PBEsol run on Ni3PdPt3Fe7 (space group No. 99) finished: atomic volume = 12.3 Å³/atom
PET-MAD-S 1.6 (machine-learned potential) run on RhLiCs2F6 (space group No. 164), +1% uniaxial deformation along [11-20] finished: atomic volume = 17.3 Å³/atom
r²SCAN run on Dy2Pd3ZnSi4 (space group P-4m2) finished: atomic volume = 17.2 Å³/atom
r²SCAN run on Sn2YLaSb2O12 (space group No. 157), (0001) plane strained biaxially by +2.25% finished: atomic volume = 14.1 Å³/atom
r²SCAN run on Zn2SiAs3 (space group Cm) finished: atomic volume = 21.5 Å³/atom
MS-B86bl run on Au2Zr3 (space group No. 139) finished: atomic volume = 20.5 Å³/atom
SevenNet-0 (machine-learned potential) run on SrHOBr (space group No. 186) finished: atomic volume = 21.0 Å³/atom
PBEsol run on MgHfTiO5 (space group Cmc21) finished: atomic volume = 12.2 Å³/atom
Tersoff (force field) run on zincblende SiGe, -2.4% uniaxial deformation along [001] finished: atomic volume = 21.1 Å³/atom
PET-OMat-S (machine-learned potential) run on Ag2HgGeS2Te2 (space group Aem2) finished: atomic volume = 28.4 Å³/atom
PBEsol run on Al3ScN4 (space group No. 38), C2 ordering finished: atomic volume = 11.4 Å³/atom
PET-OMAD-S+D3(BJ) (machine-learned potential) run on C6H8N2O3 (space group C2/c), at 1.5 GPa finished: atomic volume = 7.8 Å³/atom [experiment: C6H8N2O3 (C2/c) at ambient pressure: volume 9.15 Å³/atom (120 K, diffraction)]